| Crystal | Symmetry | Case | experiment | Theory | Remark | Calculated min. direct gap [eV] |
|---|---|---|---|---|---|---|
| Pb3Sn2SeTe4 | I4mm | - | - | hybrid DFT (HSE06) | - | 0.543 |
| MgZnIn4O8 | F-43m | uniaxial strain ∥ [111]: -0.75% | - | r2SCAN+rVV10 | - | 2.252 |
| gray tin (elemental tin) | - | under biaxial strain of +2.4% in the (001) plane | unstrained Sn (α, Fd-3m): band gap 0.0 eV (0 K) | hybrid DFT (HSE06) | doubtful | 0.360 |
| wurtzite SiGe | P6_3mc | - | - | hybrid DFT (HSE06) | - | 1.154 |
| Fr2CuAgTiS4 | C222 | +2% axial strain along [010] at fixed cross-section | - | hybrid DFT (HSE06) | - | 3.128 |
| Cd4ZnS4Te | I-4m2 | - | - | r2SCAN+D3(BJ)-ATM | - | 0.995 |
| Ba3Ta2O8 | R-3m | - | - | mBEEF | - | 5.616 |
| Rb2ZnCl4 (rubidium zinc chloride) | I4/mmm | - | - | DD-r2SCANH | - | 7.132 |
| Ag2ZnSiS3Se | Cm | on the lattice of Ag2CdSiS3Se | - | DSH | - | 2.094 |
| Al3NP2 | P-4m2 | uniaxial strain ∥ [001]: +1.5% | - | hybrid DFT (HSE06) | - | 1.074 |
| Cs2PbCl2At2 | I4/mmm | -2% uniaxial strain along [110] | - | BEEF-vdW | - | 2.449 |
| KNa2CuO2 | I4/mmm | - | - | hybrid DFT (HSE06) | - | 3.870 |
| Li3MoO3F3 | R3 | under biaxial strain of +1% in the (0001) plane | - | mTASK | - | 5.356 |
| MgTiF6 (magnesium fluorotitanate) | Fm-3m | - | - | DFT (PBEsol) | - | 4.701 |
| MgZnSe2 | P3m1 | at 3 GPa | - | PBE0 | - | 3.555 |
| BiYO3 | R-3 | - | BiYO3 (defective fluorite-type cubic, Fm-3m): smallest direct gap 3.6 eV (film, spectroscopic ellipsometry and optical transmission) | rVV10 | - | 2.301 |